DFT results

ordered Sc0.5Ga0.5N [P3m1] was studied in r²SCAN, where its V/N equals 13.0 Å³ per atom.

ZrWSe2Te2 [P2/m] was studied in r²SCAN+rVV10, where its formation energy per atom equals -0.65 eV atom⁻¹.

Within PBEsol, InRu3Y4 [P4/mmm] (on the lattice of Sc4Ru3In) is found to have an electronic DOS in a window of about ±0.2 eV centered on the Fermi energy of 0.532 states/eV per atom.

Within HSE06, Zn2IrSr [R3m] is found to have an electronic DOS in a window of about ±0.2 eV centered on the Fermi energy of 0.346 states/eV per atom, a mean carrier speed at the Fermi energy of 5.383 10⁵ m/s, a shear modulus (VRH average) of 23.13 GPa, a polycrystalline Young's modulus (Hill) of 61.87 GPa, a c11 of 134.9 GPa and a c12 of 79.13 GPa.

In3ScO6 [R-3] was studied in mTASK, where its calculated minimum direct band gap equals 3.865 eV.

Within PET-OMAD-S (machine-learned potential), AlB2-type HfB2 (+3% uniaxial strain along [11-20]) is found to have a lowest optical-branch frequency at the BZ center (negative for an imaginary mode) of 395.5 1/cm.

Within PET-OMAD-S (machine-learned potential), InZrSc2 [P4/mmm] (remark: doubtful: it relaxed to a cell whose proportions differ from the given one's by over 8%; without LO-TO splitting) is found to have a highest optical phonon frequency at Γ of 183 1/cm.

Within PBEsol, MgBaO2 [P4/nmm] is found to have a formation energy per atom of -2.70 eV atom⁻¹.

Within PBEsol+DMFT, NiMnFe [I4mm] (on the lattice of FePdNi) is found to have a calculated band-gap energy of 0.00 eV.

Within r²SCAN, Ni2Sc2Ge [Immm] (+3% biaxial strain in the (010) plane, other dimensions held) is found to have an electronic DOS in a window of about ±0.2 eV centered on the Fermi energy of 0.684 states/eV per atom, a strain energy Es of 23.41 meV per atom and a direction-averaged in-plane stress σip (positive for tension) of 7.454 GPa.

Ni3Nb2Mg [P4/mmm] (+1.6% biaxial strain in the (001) plane) was studied in HSEsol, where its V/N equals 13.7 Å³ per atom.

ScZnAsO [P4/nmm] was studied in MN12-L, where its orientationally averaged effective hole mass (harmonic average) equals 0.394 m_0.

Within MN12-SX, GeSiO4 [Cmmm] (+0.8% biaxial strain in the (010) plane) is found to have a calculated minimum direct band gap of 5.003 eV.

Measurements on unstrained AlPt (P213) find a density of 12.8 g/cm³ (X-ray). Measurements on unstrained AlPt (cubic chiral B20 (FeSi type), P213) find a = 4.864 Å (300 K, powder XRD). Within r²SCAN, B20 AlPt (+1.2% uniaxial strain along [111]) is found to have a lattice parameter a of 4.886 Å, a theoretical density of 12.65 g/cm^3, an average distance from each atom to its closest neighbor of 2.601 Å, a minimum first-shell coordination distance d_min of Pt of 2.598 Å, a first-shell Pt bond distance (max.) of 2.654 Å and a mean transverse normal strain of -0.380 %.

Co5Ni [P2/m] was studied in r²SCAN, where its formation energy per atom equals -0.01 eV atom⁻¹.

Within r²SCAN, SnSi3O8 [Pmmm] is found to have a theoretical density of 5.151 g/cm^3, an average distance from each atom to its closest neighbor of 1.799 Å, a lattice parameter a of 2.803 Å, a unit cell dimension b of 6.140 Å, a lattice constant c of 6.200 Å and an average nearest-neighbor distance at the 6-coordinate Sn site of 1.972 Å.

LiKTe [P-6m2] was studied in RPA@r²SCAN, where its formation energy per atom equals -1.20 eV atom⁻¹.

ZrAuSn2 [P4/mmm] (on the lattice of ZrAuGe2) was studied in PBEsol, where its electronic DOS in a window of about ±0.2 eV centered on the Fermi energy equals 0.473 states/eV per atom.

WTiTa2C2 [P3m1] was studied in PBEsol, where its V/N equals 13.0 Å³ per atom.

PtK2Se2 [Immm] (+0.75% shear strain between [100] and [010]) was studied in PBEsol, where its total (electronic + ionic) dielectric constant equals 10.2.

Within r²SCAN, Ga2InSc3N6 [P3m1] is found to have a calculated band-gap energy of 0.98 eV.

Within HSE06, SbP3 [R3] is found to have a calculated band-gap energy of 1.38 eV.

NaBeBi [P63/mmc] was studied in PBEsol, where its formation energy per atom equals 0.00 eV atom⁻¹.

Ru3Ta2Y [P4/mmm] was studied in HISS, where its electronic DOS in a window of about ±0.2 eV centered on the Fermi energy equals 0.589 states/eV per atom.